First-principles data

Ag2HgGeS2Te2 in Aem2 | PET-OMat-S (machine-learned potential) | volume per atom 28.4 Å³/atom
MnS2 in P63mc, -3.6% biaxial strain in the (0001) plane | rev-vdW-DF2 | volume per atom 16.9 Å³/atom; vs lab value: unstrained MnS2 (Pa-3): volume 18.76 Å³/atom (diffraction)
Y3Au2Al7 in R-3m | r²SCAN | volume per atom 19.2 Å³/atom
Nb4N3 in R-3m | PET-MAD-S 1.6 (machine-learned potential) | volume per atom 12.1 Å³/atom